Computed values

Calculations on VBiO3 in Pm-3m with PET-OMat-S (machine-learned potential) (remark: not the ground state) yield an average volume per atom of 12 Å3/atom.

With HSE, we obtain for Mn3Co3Pt2Ni2 in P4mm (remark: doubtful: the cell isn't fully relaxed) an average volume per atom of 13 Å3/atom.

Calculations on stannite Cu2HgGeS4 with GGA-PBEsol yield an average volume per atom of 19 Å3/atom. In the lab, it shows a volume of 19.84 Å³/atom (diffraction).

With PET-OMat-S (machine-learned potential), we obtain for USeAs in P4/nmm an average volume per atom of 22 Å3/atom. In experiments on it, the volume is 22.11 Å³/atom (diffraction).

With GGA-PBEsol, we obtain for Co4CuSe8 in F-43m (ε_[001] = +2.4%, uniaxial) an average volume per atom of 18 Å3/atom.

Calculations on Mo4SiC2P in P-6m2 with SCAN+rVV10 yield an average volume per atom of 13 Å3/atom.

With HSE, we obtain for NaLiZnTe2 in P3m1 (+1.5% isotropic strain within the (0001) plane) an average volume per atom of 27 Å3/atom.

With HSE12s, we obtain for Mg6Pd2AlGa in Pmm2 (ε_[010] = +0.5%, uniaxial) an average volume per atom of 19 Å3/atom.

With GGA-PBEsol, we obtain for USi3 (uranium trisilicide) in Pm-3m (+1% isotropic strain within the (001) plane) an average volume per atom of 16 Å3/atom. In experiments on unstrained USi3 (Pm-3m), the volume is 16.44 Å³/atom (diffraction).

With r2SCAN+D3(BJ), we obtain for C6H16Cu2N2O12 in P-1 (at a pressure of 1 GPa) an average volume per atom of 8 Å3/atom. In experiments on C6H16Cu2N2O12 (P-1) at ambient pressure, the volume is 9.22 Å³/atom (293 K, diffraction).

Calculations on CV2 in P-3m1 (ε_[0001] = +2.4%, uniaxial) with PET-MAD-S 1.6 (machine-learned potential) yield an average volume per atom of 11 Å3/atom. In experiments on unstrained CV2 (Pbcn), the volume is 10.99 Å³/atom (diffraction).

With GGA-PBEsol, we obtain for Ga5P3As2 in C2 (-3% isotropic strain within the (010) plane) an average volume per atom of 20 Å3/atom.